Computed values

When Cd3S2Te (space group Cmc21, orthorhombic) is calculated with DFT (PBEsol), the E_form is -0.54 eV atom⁻¹.
We ran hybrid DFT (HSE06) on Hf2V3Co (space group R-3m, rhombohedral) and found that its E_form is -0.06 eV atom⁻¹.
When Ag3Si (space group P63/mmc) is calculated with r2SCAN+SOC, the E_form is 0.22 eV atom⁻¹.
We ran LAK on LiCdAs (space group R-3m) (remark: doubtful: it includes the strain energy of another functional's geometry) and found that its E_form is -0.38 eV atom⁻¹.
We ran r2SCAN+SOC on HfW2MoSi4 (space group Pm, monoclinic) and found that its E_form is -0.24 eV atom⁻¹.
We ran DFT (LDA) on Rb2Li2SiO4 (space group C2/m, monoclinic) (remark: doubtful: it includes the strain energy of another functional's geometry) and found that its E_form is -2.20 eV atom⁻¹.
We ran DFT (LDA) on RbRhF6 (space group R-3m, rhombohedral) and found that its E_form is -2.03 eV atom⁻¹.
We ran PET-OMat-S (machine-learned potential) on ErCoZn (space group Imma, orthorhombic) and found that its E_form is -0.26 eV atom⁻¹.
We ran DFT (LDA) on BaAl2B2O7 (space group R32, rhombohedral) (remark: doubtful: it includes the strain energy of another functional's geometry) and found that its E_form is -3.14 eV atom⁻¹.
We ran DFT (LDA) on Ga3P2As (space group Pmn21, orthorhombic) and found that its E_form is -0.36 eV atom⁻¹.
We ran mBEEF on LiMoOsAl (space group F-43m, cubic) and found that its E_form is -0.37 eV atom⁻¹.
We ran DFT (LDA) on K2SeO3 (space group P-3m1, trigonal) (remark: doubtful: it includes the strain energy of another functional's geometry) and found that its E_form is -1.73 eV atom⁻¹. Measurements on K2SeO3 (phase not stated) find a formation enthalpy of -981.09 kJ/mol (298.15 K, reaction calorimetry).
We ran r2SCAN+rVV10 on Sc4AsSe3 (space group Cmmm, orthorhombic) and found that its E_form is -1.84 eV atom⁻¹.
We ran DFT (PBEsol) on K2Li2PtO4 (space group C2/m, monoclinic) and found that its E_form is -1.39 eV atom⁻¹.
We ran WC on Ba4SnSiO8 (space group Pm, monoclinic) (remark: doubtful: it includes the strain energy of another functional's geometry) and found that its E_form is -2.59 eV atom⁻¹.
We ran DFT (r2SCAN) on HfTiSi (space group I4/mmm) and found that its E_form is -0.76 eV atom⁻¹.
We ran LAK on AgGa3As2Te2 (space group P-4m2, tetragonal) (remark: doubtful: it includes the strain energy of another functional's geometry) and found that its E_form is -0.38 eV atom⁻¹.
We ran AM05 on Mn3Pb (space group P63/mmc, hexagonal) and found that its E_form is 0.43 eV atom⁻¹.
When Au5InSb (space group P4/mmm, tetragonal) is calculated with WC, the E_form is 0.02 eV atom⁻¹.
When CsZnP (space group P-6m2, hexagonal) is calculated with DFT (PBEsol), the E_form is -0.42 eV atom⁻¹.
When In3GaP4 (space group R3m, rhombohedral) is calculated with rev-vdW-DF2 (remark: doubtful: it includes the strain energy of another functional's geometry), the E_form is -0.22 eV atom⁻¹.
When AlTiZnGa (space group Pmmm, orthorhombic) is calculated with DFT (r2SCAN), the E_form is -0.43 eV atom⁻¹.
When Rh2PdAl3 (space group P4/mmm) is calculated with hybrid DFT (HSE06) (remark: doubtful: it includes the strain energy of another functional's geometry), the E_form is -1.23 eV atom⁻¹.
We ran OFR2 on SrMgZn5 (space group I-4m2) (remark: doubtful: it includes the strain energy of another functional's geometry) and found that its E_form is -0.16 eV atom⁻¹.
We ran DFT (PBEsol) on TaSi2C3 (space group P3m1) and found that its E_form is 0.00 eV atom⁻¹.
When SrVNO2 (space group Ima2) is calculated with DFT (PBEsol), the E_form is -2.23 eV atom⁻¹.
We ran DFT (r2SCAN) on BGaAlP3 (space group P3m1) and found that its E_form is -0.34 eV atom⁻¹.
When MgBePb2P4 (space group I-4, tetragonal) is calculated with LAK (remark: doubtful: it includes the strain energy of another functional's geometry), the E_form is -0.12 eV atom⁻¹.
When MgYCu2 (space group Fm-3m) is calculated with DFT (LDA), the E_form is -0.20 eV atom⁻¹.
We ran MS-B86bl on Ba2LaRuO6 (space group P-1, triclinic) (remark: not the ground state) and found that its E_form is -2.32 eV atom⁻¹.
We ran PET-OMAD-S (machine-learned potential) on Hf5ZrGa3N3 (space group Cm, monoclinic) and found that its E_form is -1.22 eV atom⁻¹.
When Co2TiAl (space group P4/mmm, tetragonal) is calculated with RPA@PBEsol (remark: doubtful: it includes the strain energy of another functional's geometry), the E_form is -0.45 eV atom⁻¹. When Co2TiAl (Fm-3m) is measured, the formation enthalpy is -220 kJ/mol (powder, 298 K, high-temperature direct synthesis calorimetry).